Simulation summary

Q: What does HSE06 hybrid DFT give for S incorporated on the I sublattice in rhombohedral RbSr2O6I [R-3, no. 148] (1 in 4)?
A: The calculated largest energy gap near the Fermi level is 2.661 eV, the calculated electronic gap between occupied and empty levels is 1.130 eV, the cell spin magnetic moment is 1 Bohr magnetons and the max. atomic spin moment m_s is 0.161 Bohr magnetons.

Q: What does HISS give for Se incorporated on the Ag sublattice (5-fold site) in tetragonal Ag6SiSO8 [I41/amd, no. 141] (1 in 12) (remark: doubtful)?
A: The calculated largest energy gap near the Fermi level is 1.613 eV.

Task: estimate the r2SCAN+SOC result for monoclinic Mg2Ag2Ga2Se5I [Cm, no. 8] (middle pair) (remark: doubtful).
Answer: calculated largest energy gap near the Fermi level 0.357 eV

Q: What does HSE06 hybrid DFT give for Mn incorporated on the Si sublattice in wurtzite-stannite Cu2HgSiS4 (1 in 4)?
A: The calculated largest energy gap near the Fermi level is 1.091 eV.

Q: What does DD-RSH-CAM give for S incorporated on the O sublattice (site 4 of 4) in monoclinic BaH2I2O7 [C2/c, no. 15] (1 in 14)?
A: The calculated largest energy gap near the Fermi level is 5.130 eV and the calculated electronic gap between occupied and empty levels is 5.130 eV.

Q: What does HISS give for trigonal Ti3Pt2NiSi3 [P3m1, no. 156]?
A: The calculated largest energy gap near the Fermi level is 1.397 eV and the calculated electronic gap between occupied and empty levels is 1.397 eV.

Task: estimate the mBEEF result for monoclinic Ag2CdSiS2Se2 [C2, no. 5].
Answer: calculated largest energy gap near the Fermi level 1.308 eV and calculated electronic gap between occupied and empty levels 1.308 eV

Q: What does LC-ωPBE give for W substituting for Si in Cu2ZnSiS4 [Pmn21] (1 in 4)?
A: The calculated largest energy gap near the Fermi level is 6.603 eV, the calculated electronic gap between occupied and empty levels is 6.603 eV, the cell spin magnetic moment is 2 Bohr magnetons and the max. atomic spin moment m_s is 1.246 Bohr magnetons.
Experimentally, undoped Cu2ZnSiS4 (orthorhombic, wurtzite-derived, Pmn21) has a band gap of 3.25 eV.

Q: What does GGA-PBEsol give for Te incorporated on the Cl sublattice in rhombohedral Cs2TlTiCl6 [R-3, no. 148] (1 in 18)?
A: The calculated largest energy gap near the Fermi level is 1.170 eV and the calculated electronic gap between occupied and empty levels is 0.000 eV.

Task: estimate the HSE06 hybrid DFT result for Cr incorporated on the Ru sublattice in tetragonal BaLaNiRuO6 [I-4, no. 82] (1 in 4) (remark: doubtful).
Answer: calculated largest energy gap near the Fermi level 1.877 eV

Task: estimate the GGA-PBEsol result for Na incorporated on the Li sublattice (site 1 of 2) in wurtz-kesterite Li2ZnSnSe4 (1 in 8).
Answer: calculated largest energy gap near the Fermi level 1.553 eV and calculated electronic gap between occupied and empty levels 1.553 eV
Measurements on undoped Li2ZnSnSe4 (Pc) find a band gap of 2.0 eV (powder, diffuse reflectance).

Task: estimate the PBEsol+SOC result for cubic lithium orthoniobate [I-43m, no. 217].
Answer: calculated largest energy gap near the Fermi level 4.061 eV and calculated electronic gap between occupied and empty levels 4.061 eV

Q: What does HSE06+D3(BJ) give for I incorporated on the S sublattice (site 2 of 2) in rhombohedral molybdenum disulphide (1 in 32)?
A: The calculated largest energy gap near the Fermi level is 0.873 eV, the calculated electronic gap between occupied and empty levels is 0.139 eV, the cell spin magnetic moment is 1 Bohr magnetons and the max. atomic spin moment m_s is 0.319 Bohr magnetons.

Q: What does GGA-PBEsol give for As substituting for N (site 1 of 4) in Ga2Al5N7 [Imm2] (7.14% As)?
A: The calculated largest energy gap near the Fermi level is 1.300 eV and the calculated electronic gap between occupied and empty levels is 1.300 eV.

Task: estimate the DD-RSH-CAM result for Ga incorporated on the Ge sublattice in clinopyroxene CaZnGe2O6 [C2/c, no. 15] (1 in 8) (remark: doubtful).
Answer: calculated largest energy gap near the Fermi level 3.502 eV

Q: What does DD-RSH-CAM give for Au substituting for Al in MgAl2O4 [Cmcm] (1 in 12) (remark: doubtful)?
A: The calculated largest energy gap near the Fermi level is 3.935 eV.

Task: estimate the HSE06 hybrid DFT result for Al7As6Sb [Cm].
Answer: calculated largest energy gap near the Fermi level 1.688 eV and calculated electronic gap between occupied and empty levels 1.688 eV

Q: What does r2SCAN meta-GGA give for monoclinic K2Cr3O10 [P21/c, no. 14]?
A: The calculated largest energy gap near the Fermi level is 2.274 eV and the calculated electronic gap between occupied and empty levels is 2.274 eV.

Task: estimate the GGA-PBEsol result for cubic barium fluoride [Fm-3m, no. 225].
Answer: calculated largest energy gap near the Fermi level 6.828 eV and calculated electronic gap between occupied and empty levels 6.828 eV
In the lab, it shows a band gap of 10.5 eV.

Task: estimate the SCAN result for Nb substituting for Ta in wolframite-type ScTaO4 [P2/c] (1 in 4).
Answer: calculated largest energy gap near the Fermi level 4.200 eV and calculated electronic gap between occupied and empty levels 4.200 eV

Task: estimate the HSE06 hybrid DFT result for Bi incorporated on the Te sublattice in tetragonal NaGaTe2 [I-42d, no. 122] (1 in 16) (remark: doubtful).
Answer: calculated largest energy gap near the Fermi level 1.084 eV

Task: estimate the HSE06 hybrid DFT result for a neutral Cu interstitial in Ba2ZrGeO6 [Fm-3m] (40-atom cell).
Answer: calculated largest energy gap near the Fermi level 4.073 eV and calculated electronic gap between occupied and empty levels 0.000 eV

Task: estimate the HSE06 hybrid DFT result for Lu incorporated on the Sr sublattice in scheelite strontium tungstate [I41/a, no. 88] (10% Lu).
Answer: calculated largest energy gap near the Fermi level 5.571 eV, calculated electronic gap between occupied and empty levels 0.069 eV and cell spin magnetic moment 1 Bohr magnetons

Task: estimate the r2SCAN meta-GGA result for triclinic GaPSSe3 [P1, no. 1].
Answer: calculated largest energy gap near the Fermi level 1.964 eV and calculated electronic gap between occupied and empty levels 1.964 eV

Task: estimate the HSE06 hybrid DFT result for Ga2SSe2 [Cm].
Answer: calculated largest energy gap near the Fermi level 1.597 eV and calculated electronic gap between occupied and empty levels 1.597 eV

Q: What does r2SCAN meta-GGA give for Ba substituting for K (site 2 of 2) in K4Zr5O12 [P-3m1] (1 in 8)?
A: The calculated largest energy gap near the Fermi level is 3.261 eV and the calculated electronic gap between occupied and empty levels is 0.000 eV.

Task: estimate the TM result for Ga incorporated on the B sublattice in tetragonal CuBS2 [I-42d, no. 122] (1 in 10).
Answer: calculated largest energy gap near the Fermi level 1.780 eV and calculated electronic gap between occupied and empty levels 1.780 eV
In the lab, undoped CuBS2 (I-42d) shows a band gap of 3.61 eV (powder, UV-Vis diffuse reflectance).

Task: estimate the HSE12s result for orthorhombic Pb7Se4Te3 [Immm, no. 71].
Answer: calculated largest energy gap near the Fermi level 0.811 eV and calculated electronic gap between occupied and empty levels 0.811 eV

Task: estimate the HSE06 hybrid DFT result for Ir substituting for Ga in Ga2S2Te [I41md] (1 in 12) (remark: doubtful: the cell isn't fully relaxed).
Answer: calculated largest energy gap near the Fermi level 1.002 eV and calculated electronic gap between occupied and empty levels 1.002 eV

Q: What does HSE06 hybrid DFT give for tetragonal silver aluminum telluride [I-42d, no. 122]?
A: The calculated largest energy gap near the Fermi level is 2.135 eV and the calculated electronic gap between occupied and empty levels is 2.135 eV.
When it is measured, the band gap is 2.27 eV.

Task: estimate the DFT-LDA result for a neutral S-on-Se antisite (next to 5 Pb and 1 Sn) in monoclinic Pb5SnS4Se2 [Pm, no. 6] (24-atom cell).
Answer: calculated largest energy gap near the Fermi level 0.307 eV and calculated electronic gap between occupied and empty levels 0.307 eV

Q: What does HSE06 hybrid DFT give for Tl incorporated on the Al sublattice in C54 RuAl2 (3.12% Tl)?
A: The calculated largest energy gap near the Fermi level is 0.563 eV and the calculated electronic gap between occupied and empty levels is 0.563 eV.
As measured, undoped RuAl2 (Fddd) has a band gap of 0.3 eV (polycrystal, 95% dense, Arrhenius fit of resistivity above 500 K).